First-principles data

Compound & Symmetry & System & Theory & Remark & Result & expt. \\
\hline
MnRhNiSn & F-43m & P = 15 GPa & PBEsol & - & net magnetic moment 1.02 μB per atom & MnRhNiSn (L2_1 Heusler, Fm-3m) at ambient pressure: saturation moment per atom = 1.01 μB \\
Pb2SnSe3 & P-3m1 & - & PBE & - & volume 29.3 Å³ per atom & - \\
pyrochlore Ca2Nb2O7 & - & +0.5% equibiaxial strain in (110) & PBEsol & - & density 4.428 g/cm³; mean distance to the nearest neighbour 2.049 Å; shortest distance from Ca to its first shell of neighbours 2.255 Å; longest distance from Ca to its first shell of neighbours 2.261 Å; strain normal to the (110) plane -0.287 % & unstrained Ca2Nb2O7 (phase not stated): density = 4.496 g/cm³ (from XRD lattice parameters) \\
VAu4 & I4/m & -1.2% equibiaxial strain in (110) & PBE & - & volume 17.0 Å³ per atom & - \\
rock-salt LaN & - & +2% equibiaxial strain in (001) & MACE-MPA-0 (machine-learned potential) & - & volume 19.0 Å³ per atom & unstrained LaN (Fm-3m): volume = 18.62 Å³/atom (diffraction) \\
ScGaSi2O7 & C2 & - & LDA & - & mean electron effective mass 0.61 electron masses & - \\
TiCu & R-3m & - & LDA & - & density of states within about 0.2 eV of the Fermi level 1.114 states/eV per atom & - \\
ZrTi3O8 & P2 & P = 5 GPa & rigid-ion Morse (force field) & without LO-TO splitting & highest zone-center phonon frequency 907 cm⁻¹ & - \\